Crystal; Symmetry; Case; experimental value; Functional; Result
NaInSe2; R-3m, rhombohedral; -; volume 23.79 Å³/atom (diffraction); LDA; V/N 22.8 Å^3/atom
ZrNbSi2; R-3m, rhombohedral; -; -; r²SCAN; calculated energy band gap 0.00 eV
ordered Sc0.5Al0.5N; P4/nmm, tetragonal; -; -; TPSS; calculated minimum vertical band gap 0.275 eV
half-Heusler TaRuSb; -; on the lattice of ZrRuSb; -; TPSS; calculated minimum vertical band gap 1.693 eV